1. monoclinic Cs6Zn2O5 [Cm]: HSE06 calculated band gap 3.01 eV
2. CsLiH2 [P4/mmm]: HSE06 calculated band gap 1.48 eV
3. LiInO2 [I41/amd]: DD-r2SCANH with spin-orbit coupling calculated band gap 4.53 eV [observed: optical gap 4.0 eV (from a Tauc plot, at an unstated temperature, by diffuse reflectance, on a powder)]
4. arsenolite (arsenic trioxide) [Fd-3m]: DD-r2SCANH with spin-orbit coupling calculated band gap 7.06 eV [observed: band gap 4.0 eV (senarmontite type)]